Computed values

- akimotoite (MgSiO3) (space group R-3), (0001) surface, 13.7 Å film: PBEsol+D3 IP 4.9 eV
- RuRhAgAl (space group #216), manganese substitutional on ruthenium (MnRu), 1-in-8 replacement: PBE a-axis lattice constant 6.190 angstrom, average distance from the impurity site to the 8 nearest atoms 2.709 angstrom, ΔV/V (per-atom volumes) 0.339 %
- CdMnCl4 (space group P2/m): LDA magnetic moment 0.8 μB per atom
- Ni4TiSiO8 (space group #216): r²SCAN largest on-site spin moment 1.625 μ_B
- B20 NiSi, (001) surface plane, 8.9 Å slab: LDA WF 4.8 eV [observed: NiSi (Pnma): work function 4.84 eV]
- Mg5ZnCdSe7 (space group #44): LDA calculated energy of the lowest unoccupied state relative to the highest occupied state 0.176 eV
- CaHfIrZn (space group F-43m), neutral Ir-on-Zn antisite, 32-atom cell, from the pure elements: PBE (remark: doubtful: it includes the strain energy of another functional's geometry) defect formation enthalpy ΔHf -1.3 eV
- Ta2NbWO8 (space group P-1): PBE volume 12 A^3/atom
- Sc2S2Se (space group #119): r²SCAN electron effective mass m* 0.35 m_e
- ZrSnS3Se (space group P3m1), N substituting for Se, 1 in 4: r²SCAN+D3(BJ) a-axis lattice constant 3.675 angstrom, cell parameter along the c axis 11.90 angstrom, average distance from the impurity site to the 3 nearest atoms 2.209 angstrom, ΔV/V (per-atom volumes) -1.797 %
- Ba3Hf2TiO9 (space group P-3m1): PBEsol a-axis lattice constant 5.791 angstrom, cell parameter along the c axis 7.097 angstrom
- MoNiSi (space group F-43m): PBEsol density of electronic states g(E) within roughly 0.4 eV on either side of the Fermi level 1.077 states/eV per atom, spin polarisation in the vicinity of the Fermi level 12.95 %, largest on-site spin moment 0.740 μ_B
- ordered GaTe0.5Se0.5 (space group #156): PBE+D4 (remark: doubtful: it includes the strain energy of another functional's geometry) formation energy per atom -0.4 eV/atom
- InC (space group #225), neutral boron interstitial (B_i), In-rich limit, 32-atom supercell: PBEsol defect formation enthalpy ΔHf -0.2 eV
- Ti3C2Si (space group P63/mmc), O substituting for C, 1 in 16: MACE-MPA-0 (machine-learned potential) substitution energy -3.5 eV
- BiSbTe2Se (space group #160), sheet, 1-layer slab: PBE+D3(BJ) (remark: doubtful) IP 5.5 eV
- NiAs-type TiS: r²SCAN volume 15 A^3/atom [observed: volume 15.18 Å³/atom (diffraction)]
- ordered Mg0.25Cd0.5Zn0.25S (space group #156): MACE-MPA-0 (machine-learned potential) minimum optical phonon frequency ω_min at the Γ point (imaginary modes negative) 32.62 cm-1
- ordered Ta0.5Nb0.5N (space group #8), neutral tantalum vacancy (VTa) (site 1 of 2), 24-atom cell, μi = μi(pure element): LAK (remark: doubtful: it includes the strain energy of another functional's geometry) defect formation enthalpy ΔHf 2.9 eV
- Ga2Al2SiO8 (space group Cm): PBE electron effective mass m* 0.35 m_e
- NbMo2S6 (space group #8): PBE+D3(BJ) mean separation ⟨d⟩ between molybdenum and its 6 closest neighbors 2.404 angstrom
- fluorite-type CoSi2 (space group Fm-3m), neutral Si vacancy, 24-atom cell, Co-rich: r²SCAN defect formation enthalpy ΔHf 2.1 eV
- β-Sn3N4, (0001) surface plane, 6.9 Å slab: PBE electron affinity (EA) 5.0 eV
- ordered Zr0.5Ti0.5NCl (space group #10), sheet, number of layers: 2: r²SCAN (remark: doubtful: it includes the strain energy of another functional's geometry) cleavage energy 0.0 J m⁻²